Simulation summary

We ran r²SCAN on PbLaO2Br (Cmcm, no. 63) and found that its maximum phonon frequency ω_max at the Gamma point (no NAC) is 527 cm-1, its position of the strongest Raman peak between 120 and 400 cm⁻¹ is 172 cm-1, its Raman efficiency of the most intense line between 120 and 400 cm⁻¹ is 317.7 10⁻⁹ per cm and steradian, its Raman efficiency summed over all non-longitudinal modes between 120 and 400 cm⁻¹ is 562.7 10⁻⁹ per cm and steradian and its area of the most intense Raman band in the 120–400 cm⁻¹ range as a percentage of the full-spectrum area is 37 %. When SrRhPb3 (I4mm) is calculated with r²SCAN, the maximum phonon frequency ω_max at the Gamma point (no NAC) is 184 cm-1, the lowest optical phonon frequency is 42 cm-1 and the vibrational frequency of strontium moving in phase with its own copies is 76 cm-1. When holmium monohydride (P4_2/mmc, no. 131) is calculated with r²SCAN, the maximum phonon frequency ω_max at the Gamma point (no NAC) is 1179 cm-1, the lowest optical phonon frequency is 105 cm-1 and the H Einstein frequency (other atoms held fixed) is 1051 cm-1. We ran r²SCAN on K2PbCr2O8 (R-3m, no. 166) and found that its maximum phonon frequency ω_max at the Gamma point (no NAC) is 967 cm-1. When TlGeBr3 (R-3) is calculated with r²SCAN, the maximum phonon frequency ω_max at the Gamma point (no NAC) is 219 cm-1, the position of the strongest Raman peak between 120 and 400 cm⁻¹ is 203 cm-1, the Raman efficiency of the most intense line between 120 and 400 cm⁻¹ is 764.2 10⁻⁹ per cm and steradian, the Raman efficiency summed over all non-longitudinal modes between 120 and 400 cm⁻¹ is 947.0 10⁻⁹ per cm and steradian and the area of the most intense Raman band in the 120–400 cm⁻¹ range as a percentage of the full-spectrum area is 23 %. We ran r²SCAN on pyrite-type silicon diphosphide and found that its maximum phonon frequency ω_max at the Gamma point (no NAC) is 489 cm-1, its lowest optical phonon frequency is 184 cm-1 and its root mean square phonon frequency ω_rms is 327 cm-1. As measured, it has a highest zone-centre phonon of 485 cm⁻¹ (Raman scattering). We ran r²SCAN on LaNi2H5 (Cmm2, no. 35) and found that its maximum phonon frequency ω_max at the Gamma point (no NAC) is 1699 cm-1, its lowest optical phonon frequency is 97 cm-1 and its vibrational frequency of hydrogen moving in phase with its own copies is 1169 cm-1. We ran r²SCAN on ThCoH6 (R-3m) and found that its maximum phonon frequency ω_max at the Gamma point (no NAC) is 1728 cm-1, its lowest optical phonon frequency is 111 cm-1 and its vibrational frequency of hydrogen moving in phase with its own copies is 1178 cm-1. When Ti2O3(SO4) (F222, no. 22) is calculated with r²SCAN+rVV10, the maximum phonon frequency ω_max at the Gamma point (no NAC) is 1120 cm-1, the position of the strongest Raman peak between 120 and 400 cm⁻¹ is 191 cm-1, the Raman efficiency of the most intense line between 120 and 400 cm⁻¹ is 156.0 10⁻⁹ per cm and steradian, the Raman efficiency summed over all non-longitudinal modes between 120 and 400 cm⁻¹ is 319.8 10⁻⁹ per cm and steradian and the area of the most intense Raman band in the 120–400 cm⁻¹ range as a percentage of the full-spectrum area is 2 %. When lithium yttrium tungstate (P2/c, no. 13) is calculated with r²SCAN, the maximum phonon frequency ω_max at the Gamma point (no NAC) is 920 cm-1, the position of the strongest Raman peak between 120 and 400 cm⁻¹ is 323 cm-1, the Raman efficiency of the most intense line between 120 and 400 cm⁻¹ is 94.8 10⁻⁹ per cm and steradian, the Raman efficiency summed over all non-longitudinal modes between 120 and 400 cm⁻¹ is 302.7 10⁻⁹ per cm and steradian and the area of the most intense Raman band in the 120–400 cm⁻¹ range as a percentage of the full-spectrum area is 7 %. We ran r²SCAN on Ag2AlBS4 (P222_1, no. 17) and found that its maximum phonon frequency ω_max at the Gamma point (no NAC) is 661 cm-1, its frequency ω of the phonon with the highest infrared intensity is 457 cm-1, its fraction of the total IR intensity in the strongest line is 19 %, its band strength A of the most intense infrared absorption is 628 km/mol per formula unit and its total integrated infrared absorption intensity per unit volume is 22.28 km/mol per Å³. When bismuth oxybromide (Pnma, no. 62) is calculated with r²SCAN+rVV10, the maximum phonon frequency ω_max at the Gamma point (no NAC) is 494 cm-1, the position of the strongest Raman peak between 120 and 400 cm⁻¹ is 314 cm-1, the Raman efficiency of the most intense line between 120 and 400 cm⁻¹ is 505.2 10⁻⁹ per cm and steradian, the Raman efficiency summed over all non-longitudinal modes between 120 and 400 cm⁻¹ is 985.1 10⁻⁹ per cm and steradian and the area of the most intense Raman band in the 120–400 cm⁻¹ range as a percentage of the full-spectrum area is 12 %. When LiAlI4 (I-4) is calculated with r²SCAN+rVV10, the maximum phonon frequency ω_max at the Gamma point (no NAC) is 337 cm-1, the position of the strongest Raman peak between 120 and 400 cm⁻¹ is 144 cm-1, the Raman efficiency of the most intense line between 120 and 400 cm⁻¹ is 384.4 10⁻⁹ per cm and steradian, the Raman efficiency summed over all non-longitudinal modes between 120 and 400 cm⁻¹ is 395.0 10⁻⁹ per cm and steradian and the area of the most intense Raman band in the 120–400 cm⁻¹ range as a percentage of the full-spectrum area is 39 %. When Li2TiTeO6 (Pnn2) is calculated with r²SCAN+rVV10, the maximum phonon frequency ω_max at the Gamma point (no NAC) is 812 cm-1, the Raman efficiency of the most intense line between 120 and 400 cm⁻¹ is 46.1 10⁻⁹ per cm and steradian, the Raman efficiency summed over all non-longitudinal modes between 120 and 400 cm⁻¹ is 361.7 10⁻⁹ per cm and steradian and the area of the most intense Raman band in the 120–400 cm⁻¹ range as a percentage of the full-spectrum area is 4 %. We ran r²SCAN on LuMg2Ga2 (I4/mmm, no. 139) and found that its maximum phonon frequency ω_max at the Gamma point (no NAC) is 318 cm-1, its lowest optical phonon frequency is 91 cm-1 and its vibrational frequency of lutetium moving in phase with its own copies is 66 cm-1. When YB2C2 (P4/mbm, no. 127) is calculated with r²SCAN, the maximum phonon frequency ω_max at the Gamma point (no NAC) is 1337 cm-1, the lowest optical phonon frequency is 156 cm-1 and the vibrational frequency of yttrium moving in phase with its own copies is 162 cm-1.